Q: What does PET-OMat-S+D3(BJ) (machine-learned potential) give for hexagonal SiHCl3 [P6_3] (at 2 GPa)?
A: The cell volume per atom is 21.3 A^3/atom.

Task: estimate the PBEsol result for rhombohedral CaZrN2 [R-3m].
Answer: cell volume per atom 13.0 A^3/atom

Task: estimate the r²SCAN result for Cu2HgSnS2Se2 [C2].
Answer: cell volume per atom 23.0 A^3/atom

Q: What does r²SCAN give for rhombohedral Sc4InAl2N7 [R-3m] (at 3 GPa)?
A: The cell volume per atom is 10.6 A^3/atom.

Q: What does PET-OMat-S (machine-learned potential) give for tetragonal CoPtPdSi3 [P4mm] (at 15 GPa)?
A: The cell volume per atom is 12.3 A^3/atom.

Q: What does PET-OMat-S (machine-learned potential) give for orthorhombic Lu2ZnSi2 [Immm]?
A: The cell volume per atom is 19.1 A^3/atom.

Task: estimate the r²SCAN result for orthorhombic Pd3Ni5 [Cmmm].
Answer: cell volume per atom 12.4 A^3/atom

Q: What does OFR2 give for L12 Pt3In [Pm-3m] (-0.8% strain applied along the [110] axis)?
A: The cell volume per atom is 16.0 A^3/atom.
Experiment gives unstrained Pt3In (Pm-3m) a volume of 15.86 Å³/atom (diffraction).

Q: What does r²SCAN give for monoclinic Ag2ZnSiSSe3 [Cm] (under biaxial strain of +2.4% in the (001) plane)?
A: The cell volume per atom is 23.9 A^3/atom.

Q: What does HSE06 give for cubic Cs3SO4H [P-43m] (+2% strain applied along the [111] axis)?
A: The cell volume per atom is 24.4 A^3/atom.

Task: estimate the PET-MAD-S 1.6+D3(BJ) (machine-learned potential) result for rhombohedral KNaBeGeF6 [R3].
Answer: cell volume per atom 15.8 A^3/atom

Q: What does BEEF-vdW give for orthorhombic Pt3Te2 [Cmcm]?
A: The cell volume per atom is 21.1 A^3/atom.